DFT results

Compound & Symmetry & Case & Method & Volume [Å³ per atom] & measured \\
\hline
monoclinic PbZrO3 (lead zirconate) & P21/m, No. 11 & -2.4% [010] uniaxial strain & HSE & 13.8 & unstrained PbZrO3 (Pbam): volume 14.27 Å³/atom (100 K, diffraction) \\
Al2B4N3As3 & Amm2 & - & r²SCAN+D3(BJ) & 14.5 & - \\
rhombohedral Au5Sn & R32, No. 155 & - & AM05 & 17.8 & volume 17.88 Å³/atom (diffraction) \\
trigonal Ni7Au2 & P-31m, No. 162 & - & EAM (force field) & 12.3 & - \\
CaGaIn & P63/mmc & - & GGA-PBEsol & 23.4 & - \\
Cd3Hg2Te5 & Imm2 & - & PET-OMAD-S (machine-learned potential) & 34.4 & - \\
CdSiAsP & I212121 & - & MACE-MPA-0 (machine-learned potential) & 23.2 & - \\
triclinic C6H8O4 & P-1, No. 2 & - & r²SCAN+D3(BJ) & 8.7 & volume 9.30 Å³/atom (150 K, diffraction) \\
rhombohedral Pd3NiSn2Sb6 & R-3, No. 148 & +1.5% biaxial strain parallel to (10-10) & PET-MAD-S 1.6 (machine-learned potential) & 22.9 & - \\
orthorhombic AuAg2 & Immm, No. 71 & - & MS-PBEl & 17.1 & - \\
tetragonal Hf5Mn4Cu & P4/mmm, No. 123 & - & GGA-PBEsol & 15.4 & - \\
rhombohedral Pd2Co3Ni2 & R3m, No. 160 & - & r²SCAN & 12.1 & - \\